First-principles data

Compound  Space group  System  experiment  Theory  Remark  Calculated energy gap [eV]
tetragonal BaTiO3  P4mm  -  band gap 3.2 eV  PBEsol  -  1.80
LiMgBi  P4/nmm  -  LiMgBi (antifluorite type, F-43m): band gap 0.4 eV  PBEsol  -  0.00
CdZn3S3Se  Pm  -  -  HSE06@PBE  -  2.71
RbAuSe (rubidium gold selenide)  #63  (100)-plane biaxial strain: +0.8%  -  r2SCAN  -  2.13
GaPb₃ intermetallic  #225  -  -  WC  -  0.00
GeN₄SiSn  #8  (001)-plane biaxial strain: -0.5%  -  PBE+D3(BJ)  -  1.28
O₇ScSi₂Y  #5  (001)-plane biaxial strain: +2%  -  HSE06  -  6.40
LuScO2Br2  P4mm  -  -  PBE0  -  5.63
HfZr₂TiO₈ (hafnium zirconium titanium oxide)  #8  +2.25% uniaxial deformation along [100]  -  PBE  -  2.96
InVP2Cl2  Amm2  -  -  vdW-DF2  -  0.00
AsFSn  #216  -  -  r²SCANh  doubtful: the run may have ended in a false, metastable or unconverged electronic or spin state  0.25
Al₂BInP₄  #160  -  -  LDA  -  0.34
O₆PbSnSrTi  #123  -  -  optB88-vdW  -  1.81
MgCdS2  P3m1  -  -  GW (G0W0@PBE)  -  3.18
TaSbO5  Pm  -  -  HSE06@PBE  -  2.71
antifluorite GeMg₂  -  -  band gap 0.54 eV (polycrystal)  HSE06  -  0.53
AlIn₂GaO₆ (aluminum indium gallium oxide)  #146  -  -  r²SCANh  -  3.92
InAlSn₂O₆ (indium aluminum tin oxide)  #146  -  -  GLLB-SC  -  2.29
MgZnSc₄O₈ (magnesium zinc scandium oxide)  #216  -  -  PBEsol  -  3.54
LiBaP (lithium barium phosphide)  #189  (0001)-plane biaxial strain: +2.4%  -  GW (G0W0@PBE)  -  1.35
TiPtS₄ (titanium platinum sulfide)  #10  -  -  PBE+D3(BJ)  -  0.22
Sc₂Y₂AlN₅ (scandium yttrium aluminum nitride)  #12  -  -  PBEsol  -  0.16
GaAl₂Sb₃ (gallium aluminum antimonide)  #156  -  -  GW (G0W0@PBE)  -  1.00
Ba₂LaNbO₆ (barium lanthanum niobium oxide)  #12  (100)-plane biaxial strain: -1%  -  HSE06@PBE  -  5.08